DFT results

| Formula | Symmetry | Case | Method | Remark | Result | expt. |
|---|---|---|---|---|---|---|
| ZrBr3 | P63/mcm | Ti substituting for Zr, 16.7% Ti | DFT-LDA | doubtful | near-Fermi-level density of states (DOS, window half-width ≈ 0.4 eV) 0.344 states/eV per atom; spin polarization near the Fermi level 24.97 %; total spin magnetic moment of the cell 0.828 μB; maximum site-projected spin moment 0.578 μB | - |
| AlIn4As3Sb2 | Cm | - | PET-MAD-S 1.6 (machine-learned potential) | - | Hill-averaged shear modulus G_H 25.43 GPa; E_VRH 65.60 GPa; highest Gamma-point phonon wavenumber of the calculated cell 334.1 cm-1; alloy formation enthalpy from the Cm parent compounds In5As3Sb2 and Al5As3Sb2 5.334 meV/atom; Poisson's ratio (Voigt–Reuss–Hill average) 0.290; Vickers hardness predicted by an empirical model 3.840 GPa | - |
| SnPtS2Te2 | P2/m | - | r2SCAN+rVV10 | doubtful: it includes the strain energy of another functional's geometry | E_f -0.41 eV per atom | - |
| Ba2SrCl6 | P-62m | - | MACE-MPA-0 (machine-learned potential) | - | Hill-averaged shear modulus G_H 14.41 GPa; E_VRH 37.77 GPa; elastic modulus C11 53.45 GPa; elastic modulus C12 28.61 GPa; elastic modulus C13 21.21 GPa; elastic modulus C33 50.87 GPa | - |
| hexagonal zinc monoselenide | - | As replacing Se (As_Se), 25% As | DFT (PBEsol) | - | calculated largest energy gap near the Fermi level 0.359 eV; calculated energy of the lowest unoccupied state relative to the highest occupied state 0.000 eV | undoped ZnSe (wurtzite, P63mc): band gap = 2.8 eV |
| aluminum monophosphide | - | thin film exposing the (110) face, about 10 Å thick | DFT (PBEsol) | - | electron affinity χ 4.81 eV | - |
| Ge4Si3C | R3m | - | DFT (PBEsol) | - | near-Fermi-level density of states (DOS, window half-width ≈ 0.4 eV) 0.087 states/eV per atom | - |
| SrMg3Se4 | Pm-3m | - | rev-vdW-DF2 | - | volume 24.4 Å³/atom | - |
| MoW2O9 | P-3m1 | - | PET-OMAD-S (machine-learned potential) | - | bulk elastic modulus 227 GPa | - |
| SnO2 | - | P substituting for O in a sheet, 7.14% P | PBEsol+D3(BJ) | - | total spin magnetic moment of the cell 1 μB; maximum site-projected spin moment 0.596 μB | - |
| boron monophosphide | P63/mmc | 2D form, 5 layers | HSE06 hybrid DFT | - | ionization potential (IP) 5.46 eV | - |
| Ta5MoN6 | P-31m | neutral Ta vacancy defect (Vac_Ta) (site 1 of 3), 36-atom cell | DFT (PBE) | - | near-Fermi-level density of states (DOS, window half-width ≈ 0.4 eV) 0.315 states/eV per atom | - |
| tungsten hemiboride | I4/mcm | Fe replacing W (Fe_W), under -2% of biaxial strain in the (001) plane, 1 in 16 | DFT (PBE) | - | near-Fermi-level density of states (DOS, window half-width ≈ 0.4 eV) 0.540 states/eV per atom; spin polarization near the Fermi level -8.06 %; total spin magnetic moment of the cell 1.322 μB; maximum site-projected spin moment 1.352 μB | - |
| AuCu3Sn4 | P-3m1 | (10-10)-oriented surface, 10.8 Å film | r2SCAN meta-GGA | - | work function φ 4.47 eV | - |
| HfWTi2O8 | Cmm2 | neutral Ti vacancy (site 1 of 2), 24-atom cell | DFT (PBEsol) | - | mean outward displacement of first-shell atoms from the defect site 0.177 Å; largest displacement magnitude among host-lattice atoms 0.331 Å | - |
| mercury(II) selenide | - | thin film exposing the (110) face, about 9 Å thick | DFT (PBEsol) | - | electron affinity χ 4.75 eV | - |
| rock-salt MgSe | Fm-3m | (001) surface, 13.6 Å film | r2SCAN meta-GGA | - | ionization potential (IP) 5.55 eV | - |
| ScNi2 | Fd-3m | Lu replacing Sc (Lu_Sc), 1 in 8 | optB88-vdW | - | near-Fermi-level density of states (DOS, window half-width ≈ 0.4 eV) 0.810 states/eV per atom | - |
| GaAl4P5 | Imm2 | (100) surface, 5.8 Å film | DFT (PBE) | - | electron affinity χ 5.10 eV | - |
| Y2BiO2 | I4/mmm | (100) surface, 3.9 Å film | r2SCAN meta-GGA | - | work function φ 4.74 eV | - |
| Sb4SeS3I4 | Pm | - | r2SCAN meta-GGA | doubtful | conduction-band effective mass 0.44 m_e | - |
| HgZn5SeTe5 | P3m1 | Li substituting for Zn (site 2 of 5), 1 in 15 | DFT (PBEsol) | doubtful | total spin magnetic moment of the cell 0.285 μB; maximum site-projected spin moment 0.033 μB | - |
| NaLuO2 | I41/amd | - | MACE-MPA-0 (machine-learned potential) | - | volume 13.0 Å³/atom | - |
| cubic SrF2 | Fm-3m | (110) surface, 16.3 Å film | DFT (PBEsol) | - | electron affinity χ 0.91 eV | - |
| PbSe | Cmcm | sheet, 2 layers | rev-vdW-DF2 | - | cleavage energy E_cl 0.43 J/m² | - |
| fluorite-type scandium(II) hydride | - | (110)-oriented surface, 10.0 Å film | DFT (PBEsol) | - | near-Fermi-level density of states (DOS, window half-width ≈ 0.2 eV) 0.262 states/eV per atom | - |
| MnNi2 | - | thin film exposing the (110) face, about 8 Å thick, with Fe for the outermost Ni | DFT (PBE) | - | average distance from each atom to its closest neighbor 2.450 Å; vertical distance between the top and bottom atoms 5.896 Å; shortest interatomic distance between a substituted site and the remainder of the film 2.430 Å | - |
| ordered Al0.75Ga0.25P0.5As0.5 | Pm | - | DFT-LDA | - | alloy formation enthalpy from the Pmc21 parent compounds Al2PAs and Ga2PAs 1.385 meV/atom | - |
| Hf2CN | P-3m1 | - | r2SCAN meta-GGA | - | unit-cell edge length a 3.186 Å; c lattice constant 5.502 Å | - |
| α-germanium(II) sulfide | - | 2D form, 3 layers | rev-vdW-DF2 | - | electron affinity χ 3.77 eV | GeS (Pnma): electron affinity = 4.11 eV (photoemission ionisation energy minus band gap) |
| SnSi5 | P3m1 | (11-20)-oriented surface, 8.0 Å film, hydrogen-capped | DFT (PBEsol) | - | electron affinity χ 3.57 eV | - |
| Pd2Cu3 | R-3m | (10-11) surface, 9.3 Å film | PET-OMat-S (machine-learned potential) | - | γ_surf 1.53 J/m² | - |